Computed values

According to r2SCAN meta-GGA, Mg₇Zn₈Os(CO₃)₁₆ [R3̄, no. 148] has a volume of 9.3 Å^3/atom.
According to r2SCAN+rVV10, CsScTe₄ [P4/nbm, no. 125] has a total magnetic moment per atom of 0.00 Bohr magnetons per atom.
At the r2SCAN+rVV10 level, Cs₃AlP₂ [C2/m, no. 12] shows a volume of 38.0 Å^3/atom. As measured, Cs3AlP2 (P21/c) has a volume of 37.80 Å³/atom (diffraction).
At the r2SCAN meta-GGA level, a (001) slab of L10 PtZn [P4/mmm, no. 123] shows a surface energy σ of 1.76 J/m².
According to r2SCAN meta-GGA, AlF₃ [P1̄, no. 2] has an incompressibility of 48 GPa. When AlF3 (R-3c) is measured, the bulk modulus is 53.06 GPa (powder, 295 K, diamond-anvil X-ray diffraction).
At the DD-r2SCANH with spin-orbit coupling level, HfZr₂S₆ [P3̄1m, no. 162] shows a DD-r2SCANH minimum direct gap minus fundamental gap of 0.64 eV.
At the r2SCAN meta-GGA level, a (102̄) slab of Ir₆BeGa₄Al [P2₁, no. 4] shows a surface energy σ of 1.97 J/m².
According to r2SCAN meta-GGA, a neutral vacancy on the nickel sublattice in Tm₁₅Co₁₆Ni₁₇ [F4̄3m, no. 216] (Ni-rich) has a ΔEf of 0.03 eV.
According to HSE06 hybrid DFT, Mg₂ZnTe₃O₁₂ [P2/c, no. 13] has a total magnetic moment per atom of 0.00 Bohr magnetons per atom.
According to r2SCAN meta-GGA, the (201) surface of Sb4OS3Br4 [P1] has a surface energy σ of 0.08 J/m².
According to r2SCAN meta-GGA, Cs₂RbLuH₆ [Amm2, no. 38] has a ρ of 4.15 g/cm3, an energy relative to the most stable decomposition products of 107 meV atom⁻¹ and an atomization energy per atom of 2.37 eV per atom.
According to r2SCAN meta-GGA, K2PbTi2O6 [I4/mmm] has a r2SCAN high-frequency relative permittivity of 4.39.
At the HSE06 hybrid DFT level, Nd(NH₂SO₃)₃·2H₂O [P1̄, no. 2] (remark: 4f levels left out) shows a calculated direct gap Eg^dir of 7.49 eV.
At the r2SCAN meta-GGA level, Pd₄GaAl₄ [P4̄c2, no. 116] shows an incompressibility of 114 GPa.
According to r2SCAN meta-GGA, a (100) slab of Ti₃TaC₄ [Pm3̄m, no. 221] has a surface energy σ of 1.75 J/m².
At the DFT (PBEsol) level, a (010) slab of LaSi [Cmcm, no. 63] shows a surface energy σ of 0.72 J/m².
According to r2SCAN meta-GGA, CsSc₁₀Te₁₂ [P3̄, no. 147] has a formation enthalpy of -1.40 eV per atom.
According to r2SCAN meta-GGA, BaLaScOsSiO3 [P4/nmm] has a volume of 16.8 Å^3/atom.
According to r2SCAN meta-GGA, KTl₃UO₅ [Cm, no. 8] has a ρ of 8.19 g/cm3 and an atomization energy per atom of 4.66 eV per atom.
According to DD-RSH-CAM with spin-orbit coupling, Na₃AgSn₂S₆ [C2/m, no. 12] has a calculated excess of the smallest direct bandgap over the fundamental bandgap at the DD-RSH-CAM level of 0.14 eV.
At the r2SCAN meta-GGA level, CsNaSiAs₂ [Fddd, no. 70] shows a volume of 30.0 Å^3/atom.
At the r2SCAN+rVV10 level, a (111) slab of Hf₃Ge₂As₄ [Pnma, no. 62] shows a surface energy σ of 1.48 J/m².
According to HSE06 hybrid DFT, Sc23CmTe12S24 [Pmm2] has a calculated Eg of 1.50 eV.
According to r2SCANh, Ga20Sn4TeO40 [C2/m] has a total magnetic moment per atom of 0.00 Bohr magnetons per atom.
According to r2SCAN meta-GGA, GdPaO4 [R-3m] has a volume of 13.3 Å^3/atom.
At the r2SCAN meta-GGA level, a (010) slab of Th₂Tc₃CoSi₄ [Ccce, no. 68] (no spin) shows an electron work function of 2.90 eV.
According to optB86b-vdW, PbBi₂O₄ [I4/mmm, no. 139] has a volume of 18.0 Å^3/atom.
According to r2SCAN meta-GGA, a (415̄0) slab of Cd₁₂Zn₄OTe₁₅ [R3m, no. 160] has a surface energy σ of 0.39 J/m².
According to r2SCAN meta-GGA, Ta₃Nb₃Sn₂ [P4mm, no. 99] has a ρ of 11.53 g/cm3, an atomization energy per atom of 6.20 eV per atom and a D(EF) of 0.90 per eV per atom.
According to r2SCAN meta-GGA, CuBS2 [P21] has a total magnetic moment per atom of 0.00 Bohr magnetons per atom.
According to r2SCAN+rVV10, Ba₂InAsTe₂ [Pnma, no. 62] has an incompressibility of 31 GPa.
According to r2SCAN meta-GGA, Ta3Ru12Ga10Ge [Amm2] has a formation enthalpy of -0.49 eV per atom.